crystal; symmetry; system; experimental value; functional; remark; result
szomolnokite (FeSO4·H2O); C2/c; -; -; HSE06 hybrid DFT; -; calculated minimum direct band gap 4.35 eV
Heusler MnNi2Sn; -; -; -; r2SCAN meta-GGA; -; local spin moment on Ni 0.28 μB
sphalerite zinc telluride; -; -; electronic permittivity 7.3 (optical dielectric constant); DFT (PBEsol); -; high-frequency dielectric constant 9.07
CsCl-type TlBr; Pm-3m; -; C44 7.56 GPa (cubic, single crystal, 293 K); DFT (PBE); -; "stiffness matrix element C33 35.8 GPa; stiffness matrix element C44 5.4 GPa; stiffness matrix element C66 5.4 GPa"
diamond-cubic germanium; Fd-3m, #227; on the r2SCAN structure; -; HSE06 with spin-orbit coupling; -; calculated band-gap energy 0.7 eV
chromic oxide; R-3c, #167; -; -; r2SCAN+U, harmonic; without LO-TO splitting; top zone-centre optical mode 678 cm^-1
B3Cd4O10Y; Cm, #8; -; volume 11.94 Å³/atom (293 K, diffraction); DFT (PBE); -; average volume per atom 12 A^3/atom
NaCl-type lithium hydride; -; -; static permittivity 13.2 (298 K, 6Li isotope); revPBE; -; static εr 16
palladium thiophosphate; P-3m1, #164; -; a = 6.836, c = 7.239 Å (diffraction); SCAN; -; "lattice parameter a 7.008 Å; cell length c 7.298 Å"
scandium orthoaluminate perovskite; Pnma, #62; -; -; revPBE+D3; -; "stiffness matrix element C33 383 GPa; stiffness matrix element C44 121 GPa; stiffness matrix element C66 158 GPa"
Eu3S9Sb4; Pnma, #62; -; -; r2SCAN0; -; formation enthalpy -1.1 eV atom⁻¹
B1 sodium iodide; -; -; zone-centre TO phonon 117 cm⁻¹ (infrared reflectivity oscillator fit); vdW-DF-cx; -; ωTO(Γ) 122 cm^-1
CoGa3; P42/mnm, #136; -; volume 15.33 Å³/atom (diffraction); r2SCAN+rVV10; -; average volume per atom 15 A^3/atom
C15 Co2Nb; Fd-3m, #227; -; formation enthalpy -13.7 kcal/mol, or -0.198 eV/atom (298 K); HSEsol; -; formation enthalpy 0.0 eV atom⁻¹
L12 ErPt3; -; -; formation enthalpy -370 kJ/mol (give or take 0.019, by direct synthesis calorimetry); PBE+D3; -; formation enthalpy -1.1 eV atom⁻¹
CsCl-type FeTi; -; -; -; rVV10; -; net magnetization 0.0 μB per atom